Computed values

We ran DFT (PBE) on AuInSeTe (space group P3m1, No. 156) (at 6 GPa) and found that its V/N is 28.3 Å^3/atom. We ran DFT (PBEsol) on weberite-type O₇TaY₃ (space group C222₁, No. 20) (+1.5% biaxial strain in the (001) plane) and found that its V/N is 13.4 Å^3/atom. In experiments on unstrained O7TaY3 (C2221), the volume is 13.17 Å³/atom (diffraction). We ran SevenNet-0+D3(BJ) (machine-learned potential) on O₂SnZn (space group I4mm, No. 107) and found that its V/N is 16.0 Å^3/atom. When CGe₄Si₅ (space group R3m, No. 160) (+2% uniaxial strain along [1-100]) is calculated with DFT (PBEsol), the V/N is 19.2 Å^3/atom. When K2NiF4-type Ca2GeO4 (space group I4/mmm) (at 10 GPa) is calculated with rigid-ion Morse (force field), the V/N is 11.1 Å^3/atom. When Ca2GeO4 (Pnma) at ambient pressure is measured, the volume is 14.46 Å³/atom (295 K, diffraction). We ran GFN1-xTB (tight binding) on B₅P₆Sc (space group Amm2, No. 38) and found that its V/N is 15.4 Å^3/atom. When C₂MoSi (space group P3m1, No. 156) is calculated with PET-OMat-S (machine-learned potential), the V/N is 11.6 Å^3/atom. We ran DFT (PBE) on alpha-PbO2-type O₂Sn (space group Pbcn, No. 60) (at 8 GPa) and found that its V/N is 11.8 Å^3/atom. In the lab, O2Sn (P42/mnm) at ambient pressure shows a volume of 11.97 Å³/atom (diffraction). We ran rSCAN on As₃Ga₄Sb (space group P4̄3m, No. 215) and found that its V/N is 24.3 Å^3/atom. When Ge₂Sb₂Se₅ (space group P3̄m1, No. 164) is calculated with DFT-LDA, the V/N is 23.4 Å^3/atom. We ran BLYP on Pt (-1.2% biaxial strain in the (111) plane) and found that its V/N is 16.4 Å^3/atom. Experimentally, unstrained Pt (Fm-3m) has a volume of 15.08 Å³/atom (diffraction). When MoW (space group Cmme, No. 67) (+1.6% biaxial strain in the (001) plane) is calculated with DFT (PBEsol), the V/N is 15.8 Å^3/atom. We ran PET-MAD-S 1.6 (machine-learned potential) on AgOSY (space group I4̄m2, No. 119) and found that its V/N is 18.0 Å^3/atom. When Ni2CuSn (space group P3m1) (-1.5% biaxial strain in the (0001) plane) is calculated with DFT (PBE), the V/N is 13.2 Å^3/atom. When unstrained Ni2CuSn (Fm-3m) is measured, the volume is 13.05 Å³/atom (diffraction). We ran PET-OMAD-S+D3(BJ) (machine-learned potential) on GeO₄Si (space group Cmmm, No. 65) and found that its V/N is 8.5 Å^3/atom. We ran SevenNet-0 (machine-learned potential) on Mg₂O₇Zn₅ (space group Cm, No. 8) and found that its V/N is 12.4 Å^3/atom.